Computed values

According to DFT (PBEsol), Nb1 O8 Ti1 Zr2 (space group P-4m2, #115) has a maximum spin magnetic moment on a single atom of 0.367 μ_B.
According to hybrid DFT (HSE06), a nanosheet of Br2 Fe1 (strained +1% along both in-plane axes) has a maximum spin magnetic moment on a single atom of 3.622 μ_B.
According to DFT (r2SCAN), Li4 Mn1 O6 Ru1 (space group C2, #5) has a maximum spin magnetic moment on a single atom of 3.470 μ_B.
According to LAK, O2 V1 (space group Pnma, #62) has a maximum spin magnetic moment on a single atom of 1.105 μ_B.
According to PBE+U, rutile NiF2 (space group P42/mnm) (+1.6% biaxial strain in the (001) plane) has a maximum spin magnetic moment on a single atom of 1.770 μ_B. Experiment gives unstrained NiF2 (tetragonal, P42/mnm) an ordered moment of 2 μB (for Ni, 23 K).
According to PBE+U, Mn1 O6 Te2 (space group P2_1/c, #14) has a maximum spin magnetic moment on a single atom of 3.100 μ_B.
According to PBE0, Cu2 Fe1 S4 Sn1 (space group Fmm2, #42) (+0.5% axial strain in the [100] direction) has a maximum spin magnetic moment on a single atom of 3.414 μ_B.
According to hybrid DFT (HSE06), Mn1 Ni1 O6 Y2 (space group P-6m2, #187) has a maximum spin magnetic moment on a single atom of 3.184 μ_B. In experiments on Mn1 Ni1 O6 Y2 (P21/c), the ordered moment is 3.12 μB (for Mn, 10 K, neutron powder diffraction).
According to DFT (r2SCAN), Cs2 Mn1 O12 W3 (space group R-3m, #166) has a maximum spin magnetic moment on a single atom of 2.790 μ_B.
At the TPSS level, Fe1 Hf2 K1 O6 (space group Amm2, #38) shows a maximum spin magnetic moment on a single atom of 3.925 μ_B.
According to DFT (r2SCAN), F7 K1 Mn2 Na1 (space group Imma, #74) has a maximum spin magnetic moment on a single atom of 4.460 μ_B.
According to DFT (PBEsol), Al1 Bi2 Fe1 O6 (space group P4/mmm, #123) (under 1.5 GPa) (remark: doubtful) has a maximum spin magnetic moment on a single atom of 1.893 μ_B.
At the DFT (PBE) level, Co1 Na5 O2 S1 (space group P4/mmm, #123) (-0.5% (001) biaxial strain) shows a maximum spin magnetic moment on a single atom of 1.758 μ_B, a strain energy of 0.259 meV per atom and an avg. in-plane stress (+ = tension) of -0.352 GPa.
At the DFT (PBE) level, ScNb2Co5B2 (space group Cmmm) shows a maximum spin magnetic moment on a single atom of 0.000 μ_B.
According to DFT (PBE), Ge1 La2 Ni4 P3 (space group P4mm, #99) has a maximum spin magnetic moment on a single atom of 0.000 μ_B.
At the rVV10 level, alpha-MoCl3 (space group C2/m) (-1.2% biaxial strain in the (001) plane) shows a maximum spin magnetic moment on a single atom of 1.222 μ_B, a strain energy of 1.892 meV per atom and an avg. in-plane stress (+ = tension) of -1.143 GPa.
According to DFT (r2SCAN), Ni1 O7 P2 Rb2 (space group Cm, #8) has a maximum spin magnetic moment on a single atom of 1.760 μ_B.
At the DFT (r2SCAN) level, K1 Mn1 O4 Si1 (space group P1, #1) shows a maximum spin magnetic moment on a single atom of 3.650 μ_B.
According to hybrid DFT (HSE06), breathing pyrochlore CuInCr4S8 has a maximum spin magnetic moment on a single atom of 3.069 μ_B. In the lab, it shows an ordered moment of 2.54 μB (A-site ordered spinel (breathing pyrochlore), for Cr, 2 K, powder neutron diffraction).
According to DFT (PBE), perovskite GdScO3 (-1.5% (001) biaxial strain) has a maximum spin magnetic moment on a single atom of 6.774 μ_B, a strain energy of 5.575 meV per atom and an avg. in-plane stress (+ = tension) of -4.460 GPa.
At the HSEsol level, Nb2 Se8 Ti1 V1 (space group C2/m, #12) shows a maximum spin magnetic moment on a single atom of 2.067 μ_B.
At the revPBE level, Mn1 S1 (space group Cmc2_1, #36) (+1% axial strain in the [001] direction) shows a maximum spin magnetic moment on a single atom of 3.851 μ_B. Measurements on unstrained Mn1 S1 (α, Fm-3m) find an ordered moment of 5 μB (for Mn, low temperature, neutron diffraction).
At the DFT (PBEsol) level, F3 Fe1 K1 (space group I4/mcm, #140) (remark: doubtful) shows a maximum spin magnetic moment on a single atom of 3.385 μ_B. In experiments on F3 Fe1 K1 (Pm-3m), the ordered moment is 4.42 μB (for Fe).
According to DFT (r2SCAN), K1 O8 Sn3 V1 (space group Cm, #8) has a maximum spin magnetic moment on a single atom of 1.840 μ_B.
According to DFT (PBE), Co4 In1 Mn1 (space group P6_3mc, #186) has a maximum spin magnetic moment on a single atom of 3.470 μ_B.
According to DFT (r2SCAN), Ba3CrO4F (space group I4/mcm) has a maximum spin magnetic moment on a single atom of 2.720 μ_B.
According to DFT (PBEsol), TiHf2VO8 (space group P2) has a maximum spin magnetic moment on a single atom of 0.935 μ_B.
At the DFT (PBEsol) level, Ca1 Ni2 O4 (space group I4_1/a, #88) shows a maximum spin magnetic moment on a single atom of 0.655 μ_B.
According to PBE+U, F12 Fe3 K4 Mg1 (space group Cmmm, #65) has a maximum spin magnetic moment on a single atom of 3.790 μ_B.
According to DFT (r2SCAN), Cr1 Cu1 F9 Sr2 (space group P2_1, #4) has a maximum spin magnetic moment on a single atom of 2.850 μ_B.
At the DFT (LDA) level, Co1 Fe3 Ni1 Pt1 (space group P3m1, #156) shows a maximum spin magnetic moment on a single atom of 2.511 μ_B.
According to DFT (r2SCAN), Fe3 O5 Si1 (space group Pmn2_1, #31) has a maximum spin magnetic moment on a single atom of 3.620 μ_B.